Formula & Space group & Case & Method & Remark & Computed smallest direct gap [eV] & measured \\
\hline
SnSSe & C2/m & sheet, 1 layer & PBE0@PBE & - & 2.589 & - \\
InScLi2O4(100) slab & #119 & t_film = 10.6 Å & PBEsol & - & 2.969 & - \\
PtK2C2 & - & (11-20) slab, film thickness ~10 Å, plane indexed on the ordered lattice, Cs replacing the outermost K atoms & HSE06@PBE & - & 1.801 & - \\
2H-tungsten ditelluride & - & 2D form, 4-layer stack & rVV10 & - & 0.934 & - \\
TiSn2S6 & C2/m & sheet, 1 layer & r2SCAN+rVV10 & - & 1.211 & - \\
hexagonal lithium peroxide & - & - & PW91 & - & 1.985 & optical gap 3.0 eV (powder, 295 K, UV/Vis diffuse reflectance) \\
InSbSeTe2 & #160 & 2D form, 2-layer stack & HSE06 & - & 1.198 & - \\
ordered WSe0.25S1.75 & #160 & - & HSE06@PBE & - & 2.068 & - \\
α-germanium selenide & - & 2D form, 3-layer stack & HSE06@PBE & - & 1.440 & GeSe (Pnma): smallest direct gap 1.52 eV (nanostructure, 4 layers, diffuse reflectance) \\
zincblende gallium arsenide(110) slab & #216 & t_film = 14.2 Å & PBE+D3(BJ) & - & 0.727 & bulk GaAs (F-43m): band gap 1.43 eV (bulk) \\
Ga2InN3 & #36 & - & SCAN & - & 1.430 & - \\
ilmenite sodium antimonate & - & - & HSE06@PBE & - & 4.862 & band gap 3.6 eV (ilmenite) \\
rocksalt magnesium oxide(001) slab & - & t_film = 12.8 Å & HSE06@PBE & - & 5.123 & bulk MgO (Fm-3m): band gap 7.8 eV \\
Sn3HfS8 & #164 & 2D form, 2-layer stack & r2SCAN+D3(BJ) & - & 1.353 & - \\
GeBi2Te4 & #160 & - & HSE06 & - & 0.481 & GeBi2Te4 (R-3m): band gap 0.2 eV (0 K) \\
4H-SiC & P63mc & - & HSEsol & - & 4.322 & SiC (cubic, F-43m): smallest direct gap 6.0 eV (300 K) \\
pyrite-type ZnSe2 & Pa-3 & (110) surface, 6.7 Å film & HSE06 & - & 1.665 & - \\
CdIn2Se4 & I-42m & - & HSE06@PBE & - & 1.490 & CdIn2Se4 (α, P-42m): smallest direct gap 1.65 eV (thermoreflectance) \\
rocksalt lead(II) sulfide & #225 & - & GLLB-SC & - & 0.767 & smallest direct gap 0.41 eV (rocksalt, 300 K) \\
WTeS & #12 & - & GLLB-SC & - & 1.454 & - \\
rocksalt zinc oxide(110) slab & #225 & t_film = 15.1 Å & HSE06 & - & 1.713 & bulk ZnO (P63mc): band gap 3.4 eV (298 K) \\
CuLiBr2 & #115 & 2D form, number of layers: 1 & HSE06 & - & 4.133 & - \\
HfO2 & P42/nmc & (100) surface, 8.9 Å film & AM05 & - & 3.439 & bulk HfO2 (phase not stated): smallest direct gap 5.9 eV \\
ordered Mg0.5Zn0.5Cl2 & #12 & 2D form, number of layers: 1 & LDA & - & 4.401 & - \\
AlVC2 & P63mc & (10-10) surface, 14.3 Å film & PBEsol & doubtful: the gap is so narrow that the bands may be crossed or inverted & 0.147 & - \\
ZnGeN2 & R3m & (11-20) surface, 9.7 Å film & LDA+U & - & 0.425 & bulk ZnGeN2 (Pna21): band gap 3.4 eV (photoluminescence) \\
Bi2Te2Se & #166 & 2D form, number of layers: 1 & LDA & - & 1.151 & bulk Bi2Te2Se (kawazulite, rhombohedral tetradymite-type, R-3m): band gap 0.3 eV (single crystal, 295 K, infrared reflectance with Kramers-Kronig analysis) \\
Cd2Mg2Se3Te(11-20) slab & #156 & t_film = 11.0 Å & HSE06@PBE & - & 2.426 & - \\
KO3Br(11-20) slab & #160 & t_film = 11.8 Å & HSEsol & - & 5.487 & - \\
Ca2Sr2SiGe(100) slab & #31 & t_film = 7.4 Å & PBE & doubtful: the gap is so narrow that the bands may be crossed or inverted & 0.102 & - \\
Hf3ZrS8 & P2/m & sheet, 2 layers & HSE06@PBE & - & 2.053 & - \\
ordered AlP0.6As0.4(100) slab & #44 & t_film = 7.9 Å & RPBE & - & 1.392 & - \\